Computed values

PBE predicts that ScYSi2O7 (space group C2, No. 5) has a volume of 12 Å³ per atom. PBEsol gives the 4H-Cu(0001) surface (6.2 Å film) (remark: doubtful) an electronic DOS in a window of about ±0.2 eV centered on the Fermi energy of 0.350 states/eV per atom. PBE+D3(BJ) predicts that Al3InGa2Se4S2 (space group Cm, No. 8) (remark: doubtful) has an electron effective mass m* of 0.46 mₑ. PBEsol gives Sn-site Al in antifluorite Mg2Sn (1 in 8) an electronic DOS in a window of about ±0.4 eV centered on the Fermi energy of 0.181 states/eV per atom. LDA gives the Hg2ZnSeTe2(100) surface (space group Imm2, No. 44) (8.8 Å film) a surface energy γ of 0.3 J m-2. SevenNet-l3i5 (machine-learned potential) gives Ti3VO8 (space group C2/m, No. 12) a volume of 11 Å³ per atom. rSCAN gives a neutral Ta vacancy defect in TaRu3 (space group Pm-3m, No. 221) (32-atom cell, Ta-rich) (remark: doubtful: it includes the strain energy of another functional's geometry) an E_form of 4.7 eV. PBEsol predicts that a neutral Hf vacancy defect (next to 2 C and 4 N) in Hf5CN4 (space group I4/m, No. 87) (30-atom cell) has an average nearest-neighbor outward relaxation at the defect site of 0.092 angstrom and a max. displacement of host atoms of 0.124 angstrom. PBEsol predicts that the FeMo2(11-20) surface (space group P-3m1, No. 164) (4.3 Å film) has a work function Φ of 4.7 eV. r²SCAN predicts that the α-MoB2(11-20) surface (7.5 Å film) has a work function Φ of 5.3 eV. PBEsol+D3 predicts that the BaSeS3(100) surface (space group P21/m, No. 11) (21.7 Å film) has an E_vac − E_CBM of 3.9 eV. r²SCAN predicts that the Zr2Ag(001) surface (space group I4/mmm, No. 139) (6.0 Å film) has a work function Φ of 3.7 eV. SevenNet-l3i5+D3(BJ) (machine-learned potential) predicts that a neutral N vacancy defect (next to 3 Si) in Hf3Si3N8 (space group R3, No. 146) (28-atom cell, from the pure elements) has an E_form of 4.4 eV. optB88-vdW predicts that a two-dimensional (2D) nanosheet of HfSSe (space group P2/m, No. 10) (1 layer) has a hole effective mass mh* harmonically averaged over directions of 0.192 mₑ. PBE gives the CrTaO4(100) surface (space group Cmmm, No. 65) (6.5 Å film) a calculated band gap Eg of 0.0 eV. Experiment gives bulk CrTaO4 (alloy, P42/mnm) a band gap of 2.82 eV (UV-vis diffuse reflectance). r²SCAN predicts that Te-site Sb in a sheet of GaTe (1 in 18) has a maximum site-projected spin moment of 0.148 μB.